Computed values

Ti3Ga [Pmmn] by DFT-LDA -> electronic DOS in a window of about ±0.2 eV centered on the Fermi energy 0.934 states/eV per atom
Cr4Ga [I4/m] by r2SCAN meta-GGA (remark: without LO-TO splitting) -> top zone-centre optical mode 344 cm-1
Pd2LiSn [Fm-3m] by r2SCAN+rVV10 -> mean atomic volume 15.4 A^3/atom [experiment: volume 15.36 Å³/atom (diffraction)]
Hf4AgCu [P4/mmm] by SevenNet-0 (machine-learned potential) -> polycrystalline shear modulus in the Voigt-Reuss-Hill approximation 25.43 GPa, Hill Young's modulus E_H 71.30 GPa, stiffness matrix element C11 153.1 GPa, stiffness matrix element C12 98.05 GPa, stiffness matrix element C13 110.5 GPa, stiffness matrix element C33 148.1 GPa
LaCrO4 [I41/a] by DFT (PBEsol) -> formation energy per atom -2.65 eV atom⁻¹
TaMoZn4 [F-43m], on the lattice of ZrMoZn4 by revTPSS -> calculated bandgap energy 0.00 eV
ZrAs2O6F2 [P-3m1], on the lattice of ZrP2O6F2 by r2SCAN+D3(BJ) -> lowest zone-centre optic mode frequency (negative when imaginary) -99.65 cm-1
TiNb2Mo3 [Cmm2], (100) biaxial strain, ε = +2.4% by r2SCAN meta-GGA (remark: without LO-TO splitting) -> top zone-centre optical mode 231 cm-1
TiTa2WN4 [P3m1] by HSE06 hybrid DFT -> mean atomic volume 10.2 A^3/atom
Ta2TiCN2 [Ama2] by SevenNet-l3i5 (machine-learned potential) -> mean atomic volume 11.4 A^3/atom
Ca3WO6 [C2/m], -3% strain applied along the [100] axis by PET-MAD-S 1.6+D3(BJ) (machine-learned potential) -> mean atomic volume 12.7 A^3/atom [experiment: unstrained Ca3WO6 (P21/c): volume 12.91 Å³/atom (diffraction)]
InN [F-43m], -1.5% biaxial strain in the (110) plane by GFN1-xTB (tight binding) -> strain energy 3.130 meV/atom, average in-plane stress (tensile positive) -1.960 GPa
Sc4S7O [Cm] by r2SCAN meta-GGA -> mean atomic volume 18.7 A^3/atom
Mn2WSi [Ama2] by PBEsol+SOC -> electronic DOS in a window of about ±0.4 eV centered on the Fermi energy 1.068 states/eV per atom, alloy formation enthalpy from the Pm-3n parent compounds Mn3Si and W3Si 35.39 meV/atom
W2Re [Cmmm] by HSEsol (remark: without LO-TO splitting) -> top zone-centre optical mode 216 cm-1
VRu [P4/nmm] by DFT (PBEsol) -> ρ(300 K) 29.3 μΩ cm
CsRb2InI6 [R3] by rev-vdW-DF2 (remark: doubtful) -> reciprocal of the direction-averaged inverse hole effective mass 5.325 m₀
CuInSO [C2/m] by HSE06 hybrid DFT -> calculated bandgap energy 1.75 eV
HfSnS4 [Cm] by rev-vdW-DF2 -> mean atomic volume 22.8 A^3/atom
CuZn2GaTe4 [I-42m] by r2SCAN0 -> calculated bandgap energy 2.55 eV
Y3Ru2Pt [P4/mmm] by rMGGAC -> electronic DOS in a window of about ±0.2 eV centered on the Fermi energy 0.393 states/eV per atom
Li4RaSb2 [R-3m], +1% biaxial strain in the (0001) plane by r2SCAN meta-GGA -> mean atomic volume 26.3 A^3/atom
Cu2ZnHfS4 [I-42m] by DFT (PBEsol) -> calculated bandgap energy 1.23 eV
KTlGeCl5Br [Imm2] by rev-vdW-DF2 -> formation energy per atom -1.29 eV atom⁻¹